First-principles data

We ran r²SCAN+rVV10 on CsSbSe2 [R-3m, No. 166] and found that its formation energy is -0.8 eV/atom.
We ran r²SCAN+rVV10 on Ag2TiOF4 [Pnma, No. 62] and found that its formation energy is -2.4 eV/atom.
We ran r2SCAN on Ca3Au3InAs2 [P-62m, No. 189] and found that its formation energy is -0.9 eV/atom.
When SrNiSi [Pnma, No. 62] is calculated with r²SCAN+rVV10, the formation energy is -0.5 eV/atom.
We ran PBEsol on NaSCN [Pca21] and found that its formation energy is -0.3 eV/atom. In experiments on NaSCN (thiocyanate, Pnma), the formation enthalpy is -41.73 kcal/mol (298 K).
When KBiTi2O6 [R3, No. 146] is calculated with HSE06, the formation energy is -2.5 eV/atom.
We ran r2SCAN on Mg3N [P63/mmc, No. 194] and found that its formation energy is -0.5 eV/atom.
We ran r²SCAN+rVV10 on ZnGa2SiP4 [I-42m, No. 121] and found that its formation energy is -0.5 eV/atom.
When ScTiAlB2 [Amm2] is calculated with r2SCAN, the formation energy is -0.7 eV/atom.
We ran r2SCAN on LiNbS2 [R3m, No. 160] and found that its formation energy is -1.5 eV/atom.
When ZrVGa [Cmcm, No. 63] is calculated with r2SCAN, the formation energy is -0.4 eV/atom.
When GaBiPo [R-3m, No. 166] is calculated with r²SCAN+rVV10, the formation energy is -0.1 eV/atom.
We ran r2SCAN on NaCu2VO4 [I-42m, No. 121] and found that its formation energy is -1.7 eV/atom.
When Ag2ZnTeI2 [P63mc, No. 186] is calculated with r²SCAN+rVV10, the formation energy is -0.3 eV/atom.
When LiCuO [I4/mmm, No. 139] is calculated with rev-vdW-DF2, the formation energy is -1.3 eV/atom. Measurements on it find a formation enthalpy of -391.9 kJ/mol (powder, 298 K, oxide melt drop solution calorimetry).
We ran r²SCAN+rVV10 on Ag3ScF12 [R-3] and found that its formation energy is -1.9 eV/atom.
When BiSbCl2 [C2/m, No. 12] is calculated with r²SCAN+D4, the formation energy is -0.8 eV/atom.
When Li8ZrO6 [R-3, No. 148] is calculated with HSE06, the formation energy is -2.3 eV/atom. As measured, it has a formation enthalpy of -3564.8 kJ/mol (298 K).
We ran r2SCAN on BeZrN2 [P63/mmc, No. 194] and found that its formation energy is -1.4 eV/atom.
When K5(CN2)2(N3) [I4/mmm, No. 139] is calculated with r²SCAN+rVV10, the formation energy is -0.5 eV/atom.
When CaBeAsF [R-3m, No. 166] is calculated with r2SCAN, the formation energy is -2.0 eV/atom.
We ran r2SCAN on wurtzite-stannite Cu2HgSiSe4 and found that its formation energy is -0.4 eV/atom.
When tungsten(IV) selenide [P63/mmc, No. 194] is calculated with HSE06+D3, the formation energy is -0.6 eV/atom. Experimentally, it has a formation enthalpy of -185.3 kJ/mol (298 K).
We ran PBE on KHg2Sn2 [I4/mmm] and found that its formation energy is -0.2 eV/atom.